{"compound": "DyCo₂B₂(105) slab", "space_group": "I4/mmm, tetragonal", "system": "no spin", "method": "DFT (r2SCAN)", "specific surface energy [J/m2]": 2.32}
{"compound": "A15 Nb₃Os", "method": "anisotropic Eliashberg theory in r2SCAN", "superconducting transition temperature from anisotropic Eliashberg theory with the r2SCAN functional [K]": 1.8, "expt.": "superconducting temperature = 1 K (A15)"}
{"compound": "Ti₂TaS₆", "space_group": "P3̄1m, trigonal", "method": "anisotropic Eliashberg theory in r2SCAN", "superconducting transition temperature from anisotropic Eliashberg theory with the r2SCAN functional [K]": 0.9}
{"compound": "InAl₄As₅(103̄) slab", "space_group": "P2₁, monoclinic", "method": "r2SCAN+rVV10", "specific surface energy [J/m2]": 0.82}
{"compound": "CrRuB₄", "space_group": "Pmma, orthorhombic", "method": "SCAN", "D_calc [g/cm3]": 6.53, "density of states at the Fermi energy [per eV per atom]": 0.20}
{"compound": "CsBa₂GeO₄F", "space_group": "I4/mcm, tetragonal", "method": "a fit to the RPA's screening (on r2SCAN's bands)", "screening parameter [Å⁻¹]": 1.36}
{"compound": "Mg4Pd5Sn4", "space_group": "P-43m", "system": "wavelength: 633, thickness: 10", "method": "DFT (PBEsol)", "reflectance difference between polarizations at 633 nm [points]": 0}
{"compound": "ScMnFe₄", "space_group": "F4̄3m, cubic", "method": "DFT (r2SCAN)", "heat of formation [eV atom⁻¹]": -0.01}
{"compound": "Ga₂SnSe₃", "space_group": "R3m, rhombohedral", "method": "r2SCAN+rVV10 with independent particles and HSE06's gap, where absorption reaches 1 per μm", "remark": "by direct transitions alone, 0.41 eV above the indirect gap", "threshold energy hν for an absorption coefficient of 1 per micron [eV]": 1.85}
{"compound": "FeAuO₂", "space_group": "P4₁2₁2, tetragonal", "method": "r2SCAN+U", "heat of formation [eV atom⁻¹]": -0.92}
{"compound": "Cs4Te3SeS2", "space_group": "Pm", "method": "DFT (r2SCAN)", "electronic dielectric permittivity εel (r2SCAN meta-GGA)": 5.54}
{"compound": "MnCo₃", "space_group": "Cmcm, orthorhombic", "method": "DFT (r2SCAN)", "largest atom-resolved magnetic moment [μ_B]": 3.37, "μ_0M_s [T]": 2.30, "modulus of the electron spin polarization P(EF) [%]": 52, "lowest energy among non-FM spin configurations, referenced to FM [meV per magnetic atom]": 166, "expt.": "Co0.75Mn0.25 (alloy, Fm-3m): ordered moment = 0.6 μB (for Co, average moment), saturation moment per atom = 0.5 μB (magnetisation)"}
{"compound": "Sr₃NiO₄", "space_group": "I4/mmm, tetragonal", "method": "r2SCAN+rVV10", "mean atomic volume [Å3/atom]": 14.6}
{"compound": "Sb₄Te₄SeS", "space_group": "R3̄m, rhombohedral", "method": "hybrid DFT (HSE06)", "calculated electronic band gap [eV]": 0.40}
{"compound": "MgZn2Se3", "space_group": "Cc", "method": "DFT (r2SCAN)", "heat of formation [eV atom⁻¹]": -1.05}
{"compound": "LiNbRhIn", "space_group": "F4̄3m, cubic", "system": "carriers: holes", "method": "full matrix elements in PBEsol, on HSE06's bands", "μp (full-matrix-element calculation) [cm²/(V s)]": 410}